DFT results

| Compound | Space group | Case | Functional | Remark | net magnetization [μB per atom] | experimental value |
|---|---|---|---|---|---|---|
| cubic VZn2O4 | Fd-3m | - | HSE06 hybrid DFT | - | 0.14 | - |
| orthorhombic Fe2Mn2YGdSi4 | C222 | - | DFT (PBEsol) | - | 1.25 | - |
| tetragonal Mn3Nb2Ti | P4/mmm | uniaxial strain ε = -0.5% along [100] | AM05 | - | 0.07 | - |
| VCr3S6 | R-3 | - | DFT-LDA | not the ground state | 1.04 | V0.25Cr0.75S1.5 (alloy, R-3): saturation moment per atom 0.092 μB (5 K, SQUID) |
| tetragonal VHfO4 | I41md | - | OFR2 | - | 0.17 | - |
| CrPb2 | P6222 | - | r2SCAN+SOC | not the ground state | 1.47 | - |
| LaNiO2 | P4/mmm | -0.8% biaxial strain in the (001) plane | r2SCAN meta-GGA | - | 0.23 | - |
| tetragonal Ga5AlCo4Rh2 | I4/mmm | - | r2SCAN+rVV10 | - | 0.17 | - |
| tetragonal Al3CuFe2 | P4/mmm | - | DFT (PBEsol) | - | 0.01 | - |
| tetragonal NiNdSi3 | I4mm | - | DFT (PBEsol) | - | 0.65 | - |
| Ruddlesden-Popper Sr3Fe2O6 | I4/mmm | - | MS0 | not the ground state | 0.57 | - |
| L10 PtCo | P4/mmm | uniaxial strain ε = -2% along [001] | r2SCAN meta-GGA | - | 1.22 | unstrained PtCo (P4/mmm): net moment 1.2 μB/atom |
| tetragonal Ni2CoIrSi2 | P4mm | - | r2SCAN meta-GGA | - | 0.26 | - |
| monoclinic ZrHfEu2P4 | P2/m | - | r2SCAN meta-GGA | not the ground state | 1.70 | - |
| orthorhombic Al2AgCuCo4 | Cmmm | - | DFT (PBEsol) | - | 0.52 | - |
| ZrTiFeAl3 | R3m | - | AM05 | - | 0.23 | - |
| rhombohedral RhCoF6 | R-3 | - | HSE06 hybrid DFT | - | 0.50 | - |
| cubic TiBa2LiO6 | Fm-3m | lattice parameters set to LiBa2RuO6 values | WC | doubtful: a missing or small moment may come from starting with too little spin, or none | 0.00 | - |
| monoclinic CoMnP4 | P2/m | - | AM05 | - | 0.11 | - |
| tetragonal AgRu2Mg3 | P4/mmm | - | PBEsol+SOC | - | 0.25 | - |
| rhombohedral VInO2 | R-3m | under +3% shear between [0001] and [1-100] | optB88-vdW+U | - | 0.50 | - |
| C38-type manganese aluminum germanide | - | under an applied pressure of 15 GPa | DFT-LDA | - | 0.62 | MnAlGe (Cu2Sb type, P4/nmm) at ambient pressure: saturation moment per atom 0.567 μB (spontaneous moment) |
| TiFe2Sn | Fm-3m | on the lattice of TiRu2Sn | r2SCAN meta-GGA | doubtful | 0.94 | - |
| Mg3Pt6CoNi2 | C2/m | - | GAM | doubtful: it relaxed to a cell whose proportions differ from the given one's by over 8% | 0.36 | - |